First-principles data

When the (10-10) surface plane of 2H-Ge (13.8 Å film, hydrogen-capped) is calculated with HSE03, the computed smallest direct gap is 1.042 eV. When CdHgBeZnS4 (Cm, #8) is calculated with PET-OMat-S+D3(BJ) (machine-learned potential), the formation energy is -0.63 eV/atom. We ran SevenNet-l3i5 (machine-learned potential) on Hf3VO8 (C2/m, #12) and found that its elastic Debye temperature is 471.6 K. As measured, bulk Si (diamond cubic, Fd-3m) has a band gap of 1.1 eV. When the (001) surface plane of Si (9.5 Å film, hydrogen-capped) is calculated with PBEsol, the computed band gap is 1.18 eV. We ran HSE03 on the (001) surface of AlTaO4 (C2/m) (6.1 Å film) and found that its computed band gap is 5.76 eV. When a nanosheet of ordered In0.5Ga0.5S (P-3m1, #164) (2 layers) is calculated with PBE+D3(BJ), the hole mass (harmonic mean over directions) is 5.009 m_e. When PtNiGeSi (P21/m, #11) is calculated with PET-OMat-S (machine-learned potential) (remark: without LO-TO splitting), the highest zone-center phonon frequency is 347 cm-1. When ZrTiSe2Te2 (P2/m, #10) (under -0.8% of biaxial strain in the (001) plane (on the ordered crystal's own axes)) is calculated with PBE+D3(BJ), the density of states within about 0.4 eV of the Fermi level is 0.349 states/eV per atom. When Tl2TiF6 (P-3m1, #164) is calculated with SevenNet-0 (machine-learned potential), the bulk modulus is 25 GPa. When Mg2ZnAl2Si3N8 (Pm, #6) is calculated with r2SCAN, the mean electron effective mass is 0.38 m_e. When As substituting for Ge in GeSi4C (P3m1) (1 in 4) is calculated with PBEsol, the substitution energy is 0.96 eV. When the (11-20) surface plane of CrMoCN (P3m1, #156) (7.0 Å film) is calculated with SevenNet-l3i5 (machine-learned potential), the surface energy is 2.16 J/m2. We ran LDA on the (11-20) surface plane of YAlN2 (R-3m, #166) (9.6 Å film) and found that its computed smallest direct gap is 1.533 eV. We ran rVV10 on WTiMo2Te8 (Cm, #8) and found that its lattice constant a is 7.299 Å, its lattice constant b is 28.08 Å and its lattice constant c is 3.631 Å. We ran PBE+D3 on the (100) surface plane of Au3CuSn4 (C2/m, #12) (10.8 Å film) (remark: doubtful: it includes the strain energy of another functional's geometry) and found that its surface energy is 1.20 J/m2. We ran PBE on HfZrO4 (P21) and found that its formation energy is -3.44 eV/atom. When an arsenic-on-germanium substitution (As_Ge) (site 2 of 5) in ordered Ge0.625Si0.375 (P3m1, #156) (1 in 20) is calculated with rSCAN, the substitution energy is 0.54 eV. We ran LDA on a neutral N interstitial in PtPdGeSi (Pmn21) (32-atom cell, from the pure elements) (remark: doubtful: it includes the strain energy of another functional's geometry) and found that its formation energy is 1.51 eV. We ran PBEsol on HfNb3N4 (Pm-3m, #221) and found that its volume is 10.7 Å³/atom. When a gallium-on-gold substitution (Ga_Au) (site 1 of 3) in Au5CuSn6 (C2/m, #12) (1 in 15) is calculated with PBEsol, the lattice constant a is 13.13 Å, the lattice constant b is 4.328 Å, the lattice constant c is 9.230 Å, the mean distance from the doped site to its 8 nearest neighbours is 2.809 Å and the change in volume per atom is 0.483 %. When a (001) film of AgCuSn (about 13 Å thick, with Au for the outermost Sn) is calculated with PBEsol+D3(BJ), the density of states within about 0.2 eV of the Fermi level is 0.397 states/eV per atom. When a niobium-on-titanium substitution (Nb_Ti) in 1T-TiSe2 (under -3.6% of biaxial strain in the (0001) plane, 1 in 9) is calculated with PBE+D3(BJ), the substitution energy is 0.89 eV. When In4Ga2PNAs4 (C222, #21) is calculated with revTPSS (remark: doubtful: it includes the strain energy of another functional's geometry), the energy of mixing from In2GaPAs2 and In2GaNAs2 in the I-4m2 structure is -4.670 meV/atom. We ran r2SCAN+D3(BJ) on a germanium-on-aluminum substitution (Ge_Al) in ordered In0.75Al0.25N (Pm, #6) (1 in 4) and found that its substitution energy is 3.05 eV.